GGA-PBEsol predicts that IrCuZn6 in Pmm2, no. 25 has a density of states within about 0.2 eV of the Fermi level of 0.293 states/eV per atom, a shear modulus (Hill average) of 52.86 GPa, a Young's modulus (Hill average) of 140.5 GPa, a Poisson's ratio (Hill average) of 0.329, a longitudinal speed of sound in a polycrystal of 4.525 km/s and a transverse speed of sound in a polycrystal of 2.284 km/s.

r²SCAN predicts that TiCoSi in P-62m, no. 189 ((10-10) biaxial strain, ε = -3%) has a theoretical band gap of 0.00 eV.

r2SCAN+SOC predicts that Sc2Ti2BiSb in Cmmm, no. 65 has a density of states within about 0.4 eV of the Fermi level of 1.071 states/eV per atom.

LDA gives anti-ReO3 Cu3N ((110) biaxial strain, ε = +1.6%) a volume of 13.2 Å³/atom. In the lab, unstrained Cu3N (Pm-3m) shows a volume of 13.87 Å³/atom (diffraction).

GGA-PBEsol gives TiPt3Ag2 in Cmmm, no. 65 an elastic Debye temperature of 300.3 K.

SevenNet-0 (machine-learned potential) predicts that Sc3Co4Zn in R-3m, no. 166 has a formation energy of -0.32 eV/atom.

SevenNet-0 (machine-learned potential) gives Mg2Au3Ag4 in C2/m, no. 12 (remark: without LO-TO splitting) a highest zone-center phonon frequency of 201 cm-1.

GGA-PBEsol predicts that GaSeF in P6_3mc, no. 186 has a density of 5.864 g/cm³, a mean distance to the nearest neighbour of 2.403 Å, a lattice constant a of 3.896 Å and a mean distance from the Ga site to its 3 nearest neighbours of 2.358 Å.

CHGNet 0.3.0+D3(BJ) (machine-learned potential) predicts that GeF4 in I-43m, no. 217 has a volume of 15.8 Å³/atom. Experimentally, it has a volume of 16.50 Å³/atom (diffraction).

GGA-PBEsol gives Fe5Si in P-62m, no. 189 ((0001) biaxial strain, ε = -0.5%) a theoretical band gap of 0.00 eV.

vdW-DF2 predicts that HgGe2O5 in P-1, no. 2 (remark: doubtful: it includes the strain energy of another functional's geometry) has a formation energy of -1.33 eV/atom.

AM05 gives Cs2CuTlF6 in Fm-3m a theoretical band gap of 0.00 eV.